Simulation summary

As measured, NiTe (P63/mmc) has a volume of 18.45 Å³/atom (diffraction). We ran DFT (PBE) on NiAs-type NiTe and found that its volume is 19 Å³/atom.
When BaTiO3 (Amm2) is measured, the volume is 12.85 Å³/atom (diffraction). When orthorhombic BaTiO<sub>3</sub> is calculated with DFT (PBEsol), the volume is 13 Å³/atom.
We ran DFT (PBEsol) on InAl3O6 in R-3 (R3 order with 12% unlike pairs) and found that its volume is 10 Å³/atom.
We ran DFT (PBE) on ordered In<sub>0.5</sub>Ga<sub>0.25</sub>Al<sub>0.25</sub>As in R3m and found that its volume is 27 Å³/atom.